Simulation summary

compound & space group & system & functional & remark & result & expt. \\
\hline
triclinic Cd1 Mg2 Pb1 S1 Se2 Te1 & P1 & - & r2SCAN+rVV10 & doubtful: it includes the strain energy of another functional's geometry & E$_{form}$ -0.94 eV atom⁻¹ & - \\
monoclinic ordered Sr$_{0.5}$Ca$_{0.5}$O$_{2}$ & C2 & (001) biaxial strain, ε = +3% & r²SCAN & - & lattice parameter a 7.232 Å; b 3.853 Å; c 7.125 Å; density 3.685 g/cm³; mean nearest-neighbour (NN) spacing 1.827 Å; minimum first-shell distance around Sr 2.536 Å & - \\
hexagonal Ga2 Mg1 & P6/mmm & - & r²SCAN & - & E$_{form}$ -0.08 eV atom⁻¹ & Ga2 Mg1 (phase not stated): formation enthalpy = -27.72 kJ/mol (derived from measured fusion and liquid mixing enthalpies, fusion and mixing calorimetry) \\
Mg2CdTeSe2 & P21 & - & r2SCAN+D3(BJ)-ATM & - & E$_{form}$ -1.09 eV atom⁻¹ & - \\
tetragonal Be1 Na1 P1 & P4/nmm & - & GGA-PBEsol & - & incompressibility 53 GPa & - \\
ZnCdAt4 & P2221 & - & GGA-PBEsol & - & average volume per atom 41.1 Å³/atom & - \\
cubic gallium niobate (GaNbO$_{4}$) & F$\bar{4}$3m & - & r2SCANh & - & calculated E$_{g}$^dir 6.428 eV & - \\
tetragonal Ag1 Ge1 In1 Se4 & I$\bar{4}$ & - & GGA-PBEsol & without LO-TO splitting & ω$_{max}$(Γ) 270 cm^-1 & - \\
orthorhombic B1 Nb1 W1 & Cmcm & - & PET-MAD-S 1.6 (machine-learned potential) & - & incompressibility 241 GPa & - \\
rhombohedral Mo1 V4 & R$\bar{3}$m & at p = 12 GPa & r2SCAN+SOC & - & average volume per atom 13.0 Å³/atom & - \\
hexagonal Rh2 Ta1 & P6$_{3}$/mmc & - & r²SCAN & - & density of states within about 0.2 eV of the Fermi energy 0.827 states/eV per atom & - \\
monoclinic Hf1 Pt1 Ru1 Sb2 Ti1 & Cc & +0.8% uniaxial deformation along [010] & PET-MAD-S 1.6 (machine-learned potential) & - & average volume per atom 20.2 Å³/atom & - \\
zinc-blende ZnS & F-43m & +2% biaxial strain in the (110) plane & GGA-PBEsol & - & calculated E$_{g}$^dir 1.851 eV & unstrained ZnS (zincblende, F-43m): band gap = 3.66 eV (300 K, direct) \\
monoclinic divanadium pentasulfide (V$_{2}$S$_{5}$) & P2$_{1}$/m & - & PET-MAD-S 1.6+D3(BJ) (machine-learned potential) & - & average volume per atom 19.9 Å³/atom & - \\
Ta2W2Cu & I4/mmm & - & LAK & - & E$_{form}$ 0.07 eV atom⁻¹ & - \\
orthorhombic silicon disulfide (SiS$_{2}$) & Ibam & - & r²SCAN & - & average volume per atom 24.6 Å³/atom & SiS2 (I-42d): volume = 21.34 Å³/atom (diffraction) \\
monoclinic Ge3 Si1 Ta3 Te4 Zr1 & Cm & - & HSE12s & - & density of states within about 0.4 eV of the Fermi energy 0.331 states/eV per atom & - \\
rhombohedral Cd2 In2 O5 & R3m & in the Zn$_{2}$In$_{2}$O$_{5}$ lattice & HSE & - & calculated E$_{g}$^dir 1.930 eV & - \\
rhombohedral Ba4 F1 I1 N2 & R$\bar{3}$m & - & GGA-PBEsol & - & m$_{e}$* 0.60 m_0 & - \\
monoclinic S2 Se1 Sr6 Te3 & C2 & - & r2SCAN+D3(BJ)-ATM & - & hole effective mass (harmonic mean over directions) 0.470 m_0; Sr$_{6}$S$_{5}$Se–Sr$_{6}$Te$_{5}$Se mixing energy (C2/m endmembers as reference) 38.47 meV atom⁻¹ & - \\
KTlSeS & Ima2 & +1.5% uniaxial strain along [010] & GGA-PBEsol & - & strain energy E$_{s}$ 0.647 meV atom⁻¹; stress along the uniaxial loading direction (positive for tension) 0.499 GPa & - \\
rocksalt zinc(II) oxide & - & under uniaxial strain of -1.5% in the [111] direction, other dimensions fixed & GGA-PBEsol & - & strain energy E$_{s}$ 2.245 meV atom⁻¹; stress along the uniaxial loading direction (positive for tension) -4.570 GPa & - \\
CsKPb2O3 & C2 & - & r²SCAN & - & static dielectric constant κ 9.6 & - \\
stannite Cu$_{2}$CdSiTe$_{4}$ & I$\bar{4}$2m & - & vdW-DF-C09 & - & average volume per atom 27.7 Å³/atom & - \\
monoclinic Ba2 H2 I2 O1 S1 & Cm & - & r2SCAN+rVV10 & - & average volume per atom 26.3 Å³/atom & - \\
orthorhombic Pt3 Zn5 & Cmmm & - & MACE-MPA-0 (machine-learned potential) & - & lowest zone-center optical phonon frequency (negative if imaginary) 53.20 cm^-1 & - \\
Mg2Cd3SSe4 & R3m & +0.75% biaxial strain in the (0001) plane & r²SCAN & - & strain perpendicular to the (0001) plane -0.623 % & - \\
triclinic C4 Hf1 Nb3 Ta4 & P1 & - & r²SCAN & - & E$_{form}$ -0.69 eV atom⁻¹ & - \\
monoclinic Mg2 Pb1 S2 Se2 Sn1 & Cm & - & GGA-PBEsol & - & longitudinal sound speed in the polycrystalline material 4.154 km s⁻¹; polycrystalline transverse sound velocity 2.189 km s⁻¹; θ$_{D}$^el 258.1 K & - \\
trigonal C1 Hf2 & P$\bar{3}$1m & - & PET-OMAD-S (machine-learned potential) & without LO-TO splitting & ω$_{max}$(Γ) 606 cm^-1 & - \\
hexagonal ordered GaTe$_{0.5}$Se$_{0.5}$ & P$\bar{6}$m2 & +1.2% uniaxial deformation along [11$\bar{2}$0] & GW (G0W0@r2SCAN) & - & calculated energy gap 1.21 eV & GaTe0.5Se0.5 (alloy, monoclinic, C2/m): band gap = 1.8 eV (nanostructure, photoluminescence) \\
rhombohedral As1 B4 P1 Sb2 & R3m & under uniaxial strain of +1% in the [11$\bar{2}$0] direction, other dimensions fixed & DFT-LDA & - & strain energy E$_{s}$ 1.241 meV atom⁻¹; stress along the uniaxial loading direction (positive for tension) 2.688 GPa & - \\